Simulation summary

CuPdSc2 [P4/mmm, no. 123] was studied in r2SCAN, where its magnetization M equals 0.00 μB/atom.

Within band alignment in G0W0 (on r²SCAN's bands), CdAs2O6 (10-11) [P-31m, no. 162] is found to have an E_vac − E_VBM at the G0W0 level of 9.88 eV and an E_vac − E_CBM (G0W0, most stable face) of 4.96 eV.

Ruddlesden-Popper Ti2Ca3O7 was studied in HSEsol, where its calculated bandgap equals 4.07 eV. Measurements on Ti2Ca3O7 (Cmc21) find a band gap of 3.94 eV (single crystal, 300 K, optical absorption).

Within r2SCAN, GaMg6NaO8 [P4/mmm, no. 123] is found to have a formation enthalpy of -2.66 eV atom⁻¹.

Within HSE06, ZnMg4Se5 [Cmc21, no. 36] is found to have a calculated min. direct gap of 3.43 eV.

BiTe7S16 [R-3m, no. 166] was studied in HSE06+D3, where its formation enthalpy equals 0.12 eV atom⁻¹.

Within r2SCAN, the neutral Pt vacancy (VPt) in Pt2Ca3Ge3 [Cmcm, no. 63] (Pt-rich) is found to have a formation energy E_f of 2.60 eV.

Within the study of a defect (r²SCAN+rVV10, against HSE06's band edges), a Si atom occupying an As lattice site (SiAs) in Al2SbAs [I-42d, no. 122] is found to have a mid-gap defect formation energy in the most favourable chemical-potential limit of 0.52 eV.

The neutral S vacancy (VS) in ScSbS3 [P21/m, no. 11] (S-rich) was studied in r²SCAN+rVV10, where its formation energy E_f equals 2.28 eV.

CuBa2O2Br2 [I4/mmm, no. 139] was studied in r²SCAN+rVV10, where its magnetization M equals 0.00 μB/atom.

CdGa4Bi4S [R3m] was studied in r2SCAN, where its formation enthalpy equals -0.16 eV atom⁻¹.

Ru7W (0001) [P-6m2, no. 187] was studied in PET-MAD, on structures that it relaxed and DFT didn't (remark: on the Ru side of (0001), with the saddle 0.06 eV below the gas), where its Ea(H2(g) dissociative adsorption, MLIP//MLIP) equals 0.00 eV.